Simulation summary

SrTaO2N in Cc, no. 9
functional: r2SCANh
mean atomic volume: 13.1 Å³/atom

Fe5AlS8 in F-43m, no. 216
functional: r2SCAN
mean atomic volume: 17.8 Å³/atom

YPt3O6 in Cmmm, no. 65
functional: PBEsol
mean atomic volume: 12.1 Å³/atom

Hf4Pd3Se in Im-3m, no. 229
functional: PBEsol
mean atomic volume: 17.8 Å³/atom

NdCrMnB6 in Imm2, no. 44
functional: r2SCAN
mean atomic volume: 9.4 Å³/atom

KMgP in P4/nmm, no. 129
functional: r2SCAN+rVV10
mean atomic volume: 24.6 Å³/atom

Cs2SnSb2 in Ibam, no. 72
functional: r2SCAN+rVV10
mean atomic volume: 46.5 Å³/atom

Li7I8 in C2/m
functional: r2SCAN+D4
mean atomic volume: 28.0 Å³/atom

PtTe3 in C2/m, no. 12
functional: r2SCAN+rVV10
mean atomic volume: 26.2 Å³/atom

Li2InIrS4 in R-3m, no. 166
functional: r2SCANh
mean atomic volume: 17.2 Å³/atom

LuBO3 in P63/m, no. 176
functional: PBE0
mean atomic volume: 14.1 Å³/atom
measured: LuBO3 (R-3c): volume = 11.31 Å³/atom (diffraction)

β-GaS
functional: r2SCAN+rVV10
mean atomic volume: 21.5 Å³/atom
measured: volume = 21.57 Å³/atom (diffraction)

MgTi3Ta2Mo2C8 in R-3m, no. 166
functional: r2SCAN
mean atomic volume: 10.6 Å³/atom

L12 Pt3Ga in Pm-3m, no. 221
functional: r2SCAN
mean atomic volume: 14.9 Å³/atom
measured: Pt3Ga (P4/mbm): volume = 14.76 Å³/atom (diffraction)

CoNi3Be4 in Im-3m, no. 229
functional: r2SCAN+rVV10
mean atomic volume: 8.5 Å³/atom

BaPbV2O7 in Cc, no. 9
functional: r2SCAN+rVV10
mean atomic volume: 15.0 Å³/atom